DFT results

[PET-OMat-S (machine-learned potential)] CdO (Fm-3m), +1.2% biaxial strain in the (001) plane (remark: without LO-TO splitting): highest-frequency Γ mode without LO–TO splitting = 266 1/cm; vs lab value: unstrained CdO (rocksalt, Fm-3m): highest zone-centre phonon = 262 cm⁻¹ (infrared measurements)
[DFT-HSE06] orthorhombic ordered PbSe0.5Te0.5 (Pmm2, No. 25), +1.6% uniaxial strain along [010] (remark: without LO-TO splitting): highest-frequency Γ mode without LO–TO splitting = 94 1/cm
[DFT-r2SCAN] tetragonal Au4 Pt1 (I4/m, No. 87) (remark: without LO-TO splitting): highest-frequency Γ mode without LO–TO splitting = 137 1/cm
[DFT-r2SCAN] palmierite-type Ba3Nb2O8, -3% biaxial strain in the (10-10) plane (remark: without LO-TO splitting): highest-frequency Γ mode without LO–TO splitting = 882 1/cm
[DFT-PBEsol] WP2 (C2/m), -1.5% biaxial strain in the (100) plane (remark: without LO-TO splitting): highest-frequency Γ mode without LO–TO splitting = 490 1/cm; vs lab value: unstrained WP2 (C2/m): highest zone-centre phonon = 508 cm⁻¹ (single crystal, Raman scattering)
[PET-MAD-S 1.6 (machine-learned potential)] monoclinic Ge1 Mo1 Si3 V1 (Cm, No. 8), +1.5% biaxial strain in the (100) plane (remark: without LO-TO splitting): highest-frequency Γ mode without LO–TO splitting = 400 1/cm
[DFT-r2SCAN] rhombohedral As5 B1 Ga4 (R3m, No. 160), -1% uniaxial strain along [11-20] (remark: without LO-TO splitting): highest-frequency Γ mode without LO–TO splitting = 637 1/cm
[DFT-r2SCAN] orthorhombic Ba1 Ge3 Si1 Sr3 (Pmm2, No. 25) (remark: without LO-TO splitting): highest-frequency Γ mode without LO–TO splitting = 268 1/cm
[Stillinger-Weber (force field)] rhombohedral Cd1 Se1 Te4 Zn4 (R3m, No. 160), +2.4% biaxial strain in the (10-10) plane (remark: without LO-TO splitting): highest-frequency Γ mode without LO–TO splitting = 296 1/cm
[DFT-PBEsol] tetragonal In1 Zn2 Zr1 (I-4m2, No. 119) (remark: without LO-TO splitting): highest-frequency Γ mode without LO–TO splitting = 194 1/cm
[PET-OMat-S (machine-learned potential)] HfTe (Pnma) (remark: without LO-TO splitting): highest-frequency Γ mode without LO–TO splitting = 174 1/cm
[PET-OMAD-S (machine-learned potential)] ZnInGa3 (Cm) (remark: without LO-TO splitting): highest-frequency Γ mode without LO–TO splitting = 222 1/cm
[DFT-r2SCAN] trigonal Al1 B2 P3 (P3m1, No. 156), on the lattice of AlB2As3 (remark: without LO-TO splitting): highest-frequency Γ mode without LO–TO splitting = 676 1/cm
[DFT-PBEsol] hexagonal scandium nitride (ScN) (P-6m2, No. 187) (remark: without LO-TO splitting): highest-frequency Γ mode without LO–TO splitting = 329 1/cm; vs lab value: ScN (Fm-3m): highest zone-centre phonon = 340.7 cm⁻¹ (film, spectroscopic ellipsometry)
[DFT-PBEsol] Mg3Ag2Zn (Cmmm) (remark: without LO-TO splitting): highest-frequency Γ mode without LO–TO splitting = 250 1/cm
[PET-OMAD-S (machine-learned potential)] cubic Ba1 Sn1 Sr1 (F-43m, No. 216) (remark: without LO-TO splitting): highest-frequency Γ mode without LO–TO splitting = 101 1/cm
[DFT-PBEsol] CoSn2 (I4/mcm), +1.2% uniaxial strain along [100] (remark: without LO-TO splitting): highest-frequency Γ mode without LO–TO splitting = 229 1/cm
[PET-MAD-S 1.6 (machine-learned potential)] cubic Al4 Nb1 Zr1 (F-43m, No. 216) (remark: without LO-TO splitting): highest-frequency Γ mode without LO–TO splitting = 533 1/cm
[HISS] CsCl-type RhIn (Pm-3m, No. 221), +0.8% biaxial strain in the (110) plane (remark: without LO-TO splitting): highest-frequency Γ mode without LO–TO splitting = 184 1/cm
[DFT-HSE06] Mg2CdSc6In3 (C2/m), +2.4% biaxial strain in the (100) plane (remark: without LO-TO splitting): highest-frequency Γ mode without LO–TO splitting = 282 1/cm
[DFT-PBEsol] La6As2Se3S (C2) (remark: without LO-TO splitting): highest-frequency Γ mode without LO–TO splitting = 230 1/cm
[DFT-r2SCAN] orthorhombic C3 Si2 W1 (Imm2, No. 44) (remark: without LO-TO splitting): highest-frequency Γ mode without LO–TO splitting = 783 1/cm
[PET-MAD-S 1.6 (machine-learned potential)] tetragonal Ga6 La1 Si1 (P4/mmm, No. 123) (remark: without LO-TO splitting): highest-frequency Γ mode without LO–TO splitting = 255 1/cm
[DFT (LDA)] tetragonal Al1 Re1 Sn1 (I4mm, No. 107) (remark: without LO-TO splitting): highest-frequency Γ mode without LO–TO splitting = 364 1/cm